DFT results

DFT (PBEsol) run on β-moly disilicide, ε_biax = +2.4% in the (101̄0) plane, all other strains zero finished: minimum optical phonon frequency ω_min at the Γ point (imaginary modes negative) = 187.8 1/cm
HSE06 hybrid DFT run on LaNi2Ag3 (P6/mmm) finished: calculated electronic band gap = 0.00 eV
MS1 run on orthorhombic Cs₃RbI₄ (Cmmm) finished: enthalpy of formation = -1.74 eV atom⁻¹
DFT (PBEsol) run on AgAuSn4 (P4/mmm) finished: mean atomic volume = 24.9 Å3/atom
HSE06 hybrid DFT run on Li3SbO4 (P-43n) finished: calculated electronic band gap = 4.35 eV
r2SCAN meta-GGA run on tetragonal Zr₂Rh₂AsP (P4̄m2) finished: calculated density = 7.535 g/cm3, average nearest-neighbor distance ⟨d_NN⟩ = 2.599 Å, avg. distance from As to its 4 NNs = 2.624 Å, avg. distance from P to its 4 NNs = 2.587 Å
PET-OMat-S (machine-learned potential) run on tetragonal HfTi₂Hg₃ (P4/mmm) (remark: without LO-TO splitting) finished: highest phonon wavenumber at q = 0 (without LO–TO splitting) = 190 1/cm
HSE06+D3(BJ) run on 1T-titanium(IV) telluride (remark: without LO-TO splitting) finished: highest phonon wavenumber at q = 0 (without LO–TO splitting) = 310 1/cm
DFT (PBEsol) run on monoclinic K₃MgCoBiO₆ (C2) finished: enthalpy of formation = -1.45 eV atom⁻¹
PBEsol+SOC run on tetragonal TaRhCu₂ (I4/mmm) finished: calculated electronic band gap = 0.00 eV
r2SCAN meta-GGA run on L21 TaCo₂Al, -2.25% equibiaxial strain in (001) finished: density of states within about 0.2 eV of the Fermi energy = 0.205 states/eV per atom, avg. Fermi velocity v_F = 4.760 10⁵ m/s, spin polarization P close to the Fermi level = 100 %, max. atomic spin moment m_s = 1.151 μB, E_strained − E_unstrained = 14.24 meV/atom, ⟨σ_∥⟩ (tension positive) = -7.896 GPa [experiment: unstrained TaCo2Al (Fm-3m): ordered moment = 0.75 μB (for Co)]
r2SCAN+D3(BJ) run on MgAl2Se4 (I-4) (remark: doubtful) finished: hole effective mass m_h* harmonically averaged over directions = 1.336 m_0
WC run on half-Heusler titanium cobalt antimonide, +1.5% equibiaxial strain in (001) finished: calculated electronic band gap = 0.99 eV
PBEsol on HSE06 bands + SOC run on tetragonal RbKMg₂Sb₂ (P4mm) finished: μ_p at room temperature (isotropic average) = 44.99 cm2/V·s, μ_h in the basal plane at room temperature = 65.20 cm2/V·s, hole mobility along the c axis at room temperature = 4.571 cm2/V·s
DFT (PBEsol) run on trigonal LaSnSbS₆ (P312) finished: θ_D from elastic constants = 243.4 K
HSE06 hybrid DFT run on orthorhombic FePb (Cmmm) finished: mean atomic volume = 21.6 Å3/atom
DFT (PBEsol) run on tetragonal Ca₃AlO₄F (I4/mcm) finished: enthalpy of formation = -3.18 eV atom⁻¹
MACE-MPA-0 (machine-learned potential) run on AgNi2Si (I4/mcm) finished: mean atomic volume = 12.9 Å3/atom
r2SCAN meta-GGA run on zircon-type lutetium vanadate, -1% strain applied along the [110] axis finished: mean atomic volume = 12.7 Å3/atom [experiment: unstrained LuVO4 (I41/amd): volume = 12.80 Å³/atom (298 K, diffraction)]
r2SCAN+rVV10 run on trigonal Sn₃SSe₂Te₃ (P3m1), in the unit cell of Pt₃SSe₂Te₃ finished: minimum optical phonon frequency ω_min at the Γ point (imaginary modes negative) = 42.33 1/cm
WC run on cubic magnesium dioxide (MgO₂) (Pa3̄), +3% strain applied along the [001] axis finished: mean atomic volume = 9.8 Å3/atom
r2SCAN meta-GGA run on Si2CN4 (Aea2), +1.5% shear strain between [001] and [100] finished: average nearest-neighbor distance ⟨d_NN⟩ = 1.490 Å, shortest N–neighbor distance in the first coordination shell = 1.202 Å, longest N bond length in the first coordination shell = 1.732 Å
PBEsol+DMFT run on CrSnGe (I4mm) finished: largest long-lived d-shell local moment in the paramagnetic state = 0.529 μB, maximum instantaneous local moment of a d shell = 2.081 μB, quasiparticle mass enhancement 1/Z = 1.509
r2SCAN meta-GGA run on monoclinic Cd₄Hg₂Se₂TeS₃ (C2), P = 6 GPa finished: mean atomic volume = 25.7 Å3/atom